NbRu2 [I4/mmm], on the lattice of MoRu2 | PBEsol | resistivity times mean free path, ρλ (in the basal plane) 5.991 10⁻¹⁶ Ω m² | resistivity times mean free path, ρλ (along c) 10.76 10⁻¹⁶ Ω m²
B3NP2 [Imm2], +1.5% uniaxial strain along [010] | PBEsol0 | computed smallest direct gap 2.546 eV
cubic Co4Ti3Al [Im-3m, cubic] | PBEsol | formation energy -0.5 eV/atom
trigonal K4SeSO6 [P3m1, trigonal] | OFR2 | formation energy -1.6 eV/atom
alpha-beryllium dibromide | HSE06+D3(BJ) | computed band gap 6.6 eV
tetragonal ZnSc2Zr [P4/mmm, tetragonal] | PBEsol | volume 20 Å³/atom
orthorhombic SrCaSn2O6 [Amm2, orthorhombic] | DD-PBE0 | computed band gap 5.0 eV
tetragonal CdGa2Se4 (cadmium selenogallate) [P-42m, tetragonal] | PBEsol | volume 25 Å³/atom; vs lab value: CdGa2Se4 (I-4): volume = 25.28 Å³/atom (diffraction)
orthorhombic Co4AlIn2Ge [Pmmm, orthorhombic], (001)-plane biaxial strain: +4.5%, cell clamped out of plane | optB88-vdW | density of states within about 0.2 eV of the Fermi level 0.558 states/eV per atom | spin polarisation near the Fermi level 23.20 % | largest spin moment on one atom 0.683 μB
trigonal Ca3Cu2 [P-3m1, trigonal] | PET-MAD-S 1.6 (machine-learned potential) | lowest optical phonon at the zone centre (negative if imaginary) 75.78 cm⁻¹
Sn2SSe3 [C2] | r2SCAN+D3(BJ)-ATM | formation energy -0.4 eV/atom
GeNb3C3Sn [Pmm2] | r2SCAN+rVV10 | lattice constant a 3.470 Å | lattice constant b 3.484 Å | lattice constant c 11.11 Å | density 6.258 g/cm³ | mean distance to the nearest neighbour 2.149 Å | shortest distance from C to its first shell of neighbours 2.029 Å
tetragonal HfGeO4 (hafnium germanate) [I-4m2, tetragonal] | SevenNet-0+D3(BJ) (machine-learned potential) | volume 12 Å³/atom; vs lab value: HfGeO4 (I41/a): volume = 10.34 Å³/atom (diffraction)
monoclinic MgPb2HgTe4 [P2/m, monoclinic] | PBEsol | volume 30 Å³/atom
orthorhombic HfZr2TiO8 [Cmm2, orthorhombic] | HSE06 | lattice constant a 6.752 Å | lattice constant b 6.765 Å | lattice constant c 6.342 Å | density 6.154 g/cm³ | mean distance to the nearest neighbour 2.017 Å
cubic Ru4Zr3Ge [Im-3m, cubic] | r2SCAN+D3(BJ) | formation energy -0.7 eV/atom
Rh3Ga [Pm-3m] | HSE06 | volume 14 Å³/atom
trigonal VTa4NbC6 [P3m1, trigonal] | HSE06 | density of states within about 0.4 eV of the Fermi level 0.289 states/eV per atom
trigonal LaZrTaO6 [P-31c, trigonal], at the lattice parameters of LaTiTaO6 | DD-r2SCANH | computed band gap 6.8 eV
tetragonal Ba4PbTe5 [I4/mmm, tetragonal] | rev-vdW-DF2 | hole mass (harmonic mean over directions) 0.319 m_e
orthorhombic Al6P5As [C222, orthorhombic], P = 1 GPa | HSE06 | computed band gap 2.1 eV
orthorhombic Y2Au2Te [Amm2, orthorhombic] | HSE06 | density of states within about 0.4 eV of the Fermi level 0.623 states/eV per atom
Rb5NaS2Te [P4/mmm] | HISS | computed band gap 2.8 eV
orthorhombic In3SbTe2 (indium antimony telluride) [Immm, orthorhombic] | OFR2 | computed band gap 0.0 eV
rhombohedral LiBiS2 [R-3m, rhombohedral] | evGW@r2SCAN | computed smallest direct gap 2.235 eV
InAlPAs [R3m], +2% biaxial strain in the (0001) plane | r2SCAN | lattice constant a 4.178 Å | lattice constant c 19.82 Å | density 4.120 g/cm³ | mean distance to the nearest neighbour 2.450 Å | shortest distance from In to its first shell of neighbours 2.561 Å | longest distance from In to its first shell of neighbours 2.647 Å
orthorhombic Hf3TaCN3 [Pmm2, orthorhombic] | r2SCAN-L | volume 12 Å³/atom
NaBiSe2 [R-3m] | r2SCAN | volume 27 Å³/atom
MgTi2Rh [P4mm], at 6 GPa | CHGNet 0.3.0 (machine-learned potential) (remark: doubtful: it relaxed to a cell whose proportions differ from the given one's by over 8%; without LO-TO splitting) | highest zone-center phonon frequency 257 cm-1
rhombohedral SrCaBi2O6 [R3, rhombohedral] | N12 | formation energy -1.8 eV/atom
tetragonal AgCu2Cl4 [I-4, tetragonal] | PBEsol | elastic constant C33 21.44 GPa | elastic constant C44 11.55 GPa | Poisson's ratio (Hill average) 0.326 | longitudinal speed of sound in a polycrystal 2.596 km/s | transverse speed of sound in a polycrystal 1.319 km/s | elastic Debye temperature 155.5 K
monoclinic Rb2PdCdHgCl8 [Cm, monoclinic] | PET-OMat-S (machine-learned potential) | volume 31 Å³/atom